DFT results

| Compound | Symmetry | System | Functional | Remark | Result | observed |
|---|---|---|---|---|---|---|
| O2 Si1 | - | (001) film, with a thickness of about 9 Å | DFT (PBEsol) | - | lattice constant a 7.123 Å; lattice constant b 7.123 Å; mean distance to the nearest neighbour 1.591 Å; height between the outermost atoms 7.850 Å | - |
| ZnPbO2 | - | sheet | DFT (PBE) | - | lattice constant a 3.983 Å; mean distance to the nearest neighbour 2.109 Å; height between the outermost atoms 1.629 Å; mean distance from Pb to its 4 nearest neighbours 2.330 Å | - |
| orthorhombic ZnGeN2 | Pna21 | - | DFT (PBE) | - | lattice constant a 5.518 Å; lattice constant b 6.499 Å; lattice constant c 5.254 Å; density 5.853 g/cm³; mean distance to the nearest neighbour 1.924 Å; shortest distance between two atoms 1.881 Å | a = 5.467, b = 6.446, c = 5.191 Å (powder XRD, on the paper's own axes) |
| LaTaO4 | Cmc21 | P substituting for O (site 3 of 4), 1 in 16 | DFT (PBE) | - | lattice constant a 3.949 Å; lattice constant b 14.77 Å; lattice constant c 5.867 Å; mean distance from the doped site to its nearest neighbour 2.516 Å; change in volume per atom 1.315 % | - |
| Ba3 O9 Ti2 Zr1 | No. 38 | - | DFT (PBE) | - | lattice constant a 12.10 Å; lattice constant b 5.899 Å; lattice constant c 5.953 Å | - |
| Mn1 P1 Te3 | - | substitutional Ge impurity at the P site in a sheet, sublattice concentration 1/6 | DFT (PBE) | - | lattice constant a 6.833 Å; height between the outermost atoms 3.641 Å; mean distance from the doped site to its 4 nearest neighbours 2.538 Å; change in area per atom 0.470 % | - |
| Fe1 Nb1 Te3 | No. 11 | - | PBE+D3(BJ) | - | lattice constant a 7.340 Å; lattice constant b 3.429 Å; lattice constant c 10.04 Å; density 7.410 g/cm³; mean distance to the nearest neighbour 2.649 Å; β of the conventional cell 109.5 ° | - |
| As1 S1 Sb1 Te2 | No. 160 | substitutional P impurity at the S site, sublattice concentration 1/7 | DFT (PBEsol) | - | lattice constant a 3.988 Å; lattice constant c 28.71 Å; mean distance from the doped site to its 6 nearest neighbours 2.806 Å; change in volume per atom -0.301 % | - |
| In1 N3 Sc2 | No. 164 | - | DFT (PBE) | - | lattice constant a 3.249 Å; lattice constant c 7.856 Å | - |
| Al3 As1 P2 | No. 8 | - | DFT (PBE) | - | lattice constant a 20.51 Å; lattice constant b 3.951 Å; lattice constant c 6.839 Å; β of the conventional cell 109.4 ° | - |
| Al2 Ga1 In1 N4 | No. 6 | - | DFT (PBE) | - | lattice constant a 5.641 Å; lattice constant b 3.245 Å; lattice constant c 5.659 Å; density 5.007 g/cm³; mean distance to the nearest neighbour 1.939 Å; β of the conventional cell 109.5 ° | - |
| As2 Ba1 Cr2 | No. 139 | substitutional Mn impurity at the Cr site, sublattice concentration 1/10 | DFT (PBEsol) | not the ground state | lattice constant a 3.943 Å; lattice constant c 13.08 Å; mean distance from the doped site to its 4 nearest neighbours 2.403 Å; change in volume per atom -0.419 % | - |
| In1 N3 Sc1 Y1 | No. 156 | substitutional Ti impurity at the Sc site, sublattice concentration 1/4 | DFT (PBEsol) | - | lattice constant a 3.294 Å; lattice constant c 7.961 Å; mean distance from the doped site to its 6 nearest neighbours 2.202 Å; change in volume per atom -1.520 % | - |
| Si2N2O | Cmc21 | Ge substituting for N, 1 in 16 | DFT (PBE) | - | lattice constant a 9.006 Å; lattice constant b 5.584 Å; lattice constant c 4.972 Å; mean distance from the doped site to its 3 nearest neighbours 2.239 Å; change in volume per atom 2.622 % | - |
| AuAg2 | P-3m1 | In substituting for Ag, 12.5% In | DFT (PBE) | - | lattice constant a 2.940 Å; lattice constant c 7.299 Å; mean distance from the doped site to its 12 nearest neighbours 2.961 Å; change in volume per atom 2.132 % | - |
| N4 Nb3 Ta1 | No. 187 | - | DFT (PBE) | - | lattice constant a 2.958 Å; lattice constant c 11.55 Å | - |
| Fe2CoNi | Pmmm | - | DFT (PBE) | - | lattice constant a 2.527 Å; lattice constant b 3.508 Å; lattice constant c 5.108 Å; density 8.408 g/cm³; mean distance to the nearest neighbour 2.509 Å; shortest distance between two atoms 2.507 Å | - |
| Al1 B5 Sb6 | No. 156 | - | DFT (PBEsol) | - | lattice constant a 3.759 Å; lattice constant c 18.98 Å | - |
| Al2 Cu1 Ru1 | No. 123 | - | DFT (PBE) | - | lattice constant a 3.069 Å; lattice constant c 5.723 Å | - |
| Rb2GeS3 | C2/m | Br substituting for S (site 1 of 3), 5.56% Br | DFT (PBEsol) | - | lattice constant a 13.52 Å; lattice constant b 6.825 Å; lattice constant c 9.773 Å; mean distance from the doped site to its nearest neighbour 2.819 Å; change in volume per atom 1.486 % | - |
| Cd1 Mg2 S4 Zn1 | No. 160 | substitutional P impurity at the S site (next to 1 Mg and 3 Zn), sublattice concentration 1/16 | r2SCAN meta-GGA | - | lattice constant a 4.007 Å; lattice constant c 38.99 Å; mean distance from the doped site to its 4 nearest neighbours 2.443 Å; change in volume per atom 0.447 % | - |
| tungstenite (WS$_{2}$) | No. 194 | substitutional Mo impurity at the W site, 1-in-8 doping, with +2.4% equibiaxial strain parallel to (0001) | PBE+D3(BJ) | - | lattice constant a 3.229 Å; lattice constant c 12.02 Å; mean distance from the doped site to its 6 nearest neighbours 2.424 Å; change in volume per atom -0.083 % | - |
| SnZnSe2 | R3m | - | PBE+D3(BJ) | - | lattice constant a 3.980 Å; lattice constant c 23.48 Å; density 5.292 g/cm³; mean distance to the nearest neighbour 2.563 Å; mean spacing of the layers 7.825 Å | - |
| Cd1 Hg1 Te3 Zn1 | No. 44 | - | DFT (PBEsol) | - | lattice constant a 4.476 Å; lattice constant b 4.483 Å; lattice constant c 19.10 Å; density 6.595 g/cm³; mean distance to the nearest neighbour 2.723 Å; shortest distance between two atoms 2.651 Å | - |
| Al2 As5 Ga3 | No. 8 | substitutional Bi impurity at the As site (site 4 of 5), sublattice concentration 1/15 | DFT (PBE) | - | lattice constant a 7.101 Å; lattice constant b 4.101 Å; lattice constant c 16.89 Å; mean distance from the doped site to its 4 nearest neighbours 2.688 Å; change in volume per atom 2.224 % | - |
| hexagonal LiI | - | substitutional Cl impurity at the I site, sublattice concentration 1/18 | DFT (PBE) | - | lattice constant a 4.538 Å; lattice constant c 7.352 Å; mean distance from the doped site to its 4 nearest neighbours 2.462 Å; change in volume per atom -2.397 % | - |
| Pt2Pd4GeSi2 | Amm2 | - | DFT (PBE) | - | lattice constant a 3.635 Å; lattice constant b 11.01 Å; lattice constant c 6.761 Å | - |
| Sn2Si4C3Ge3 | Pmm2 | Ga substituting for Si (next to 4 Ge), 1 in 8 | DFT (PBEsol) | - | lattice constant a 3.572 Å; lattice constant b 11.19 Å; lattice constant c 5.135 Å; mean distance from the doped site to its 4 nearest neighbours 2.357 Å; change in volume per atom 0.181 % | - |
| CuPt-ordered InGaSb2 | R3m | - | DFT (PBEsol) | - | lattice constant a 4.467 Å; lattice constant c 21.94 Å | - |
| C3 Ge1 Si4 | No. 215 | substitutional As impurity at the Ge site, sublattice concentration 1/4 | r2SCAN meta-GGA | - | lattice constant a 4.650 Å; mean distance from the doped site to its 4 nearest neighbours 2.239 Å; change in volume per atom -0.633 % | - |
| Si2 Ti1 Zr1 | No. 11 | - | DFT (PBEsol) | - | lattice constant a 5.138 Å; lattice constant b 3.695 Å; lattice constant c 6.734 Å; density 5.074 g/cm³; mean distance to the nearest neighbour 2.529 Å; β of the conventional cell 91.25 ° | - |
| S7 Se1 W4 | No. 8 | - | r2SCAN+D3(BJ) | - | lattice constant a 25.61 Å; lattice constant b 3.185 Å; lattice constant c 5.513 Å | - |